Computed values

compound; symmetry; theory; independent-particle electronic dielectric constant; zero-frequency birefringence at the independent-particle level; static refractive index in the independent-particle approximation; Δn at 589 nm (for hν < direct Eg); refractive index n at 589 nm (below the direct band gap); variation of the optical absorption onset with polarisation [eV]; measured
tetragonal ThGeO4; I41/amd; an independent-particle absorption spectrum (r2SCAN, shifted to HSE06's gap); 3.47; 0.059; 1.86; 0.061; 1.89; 0.19; refractive index = 1.954 (at 589 nm, along c, polarizing microscope)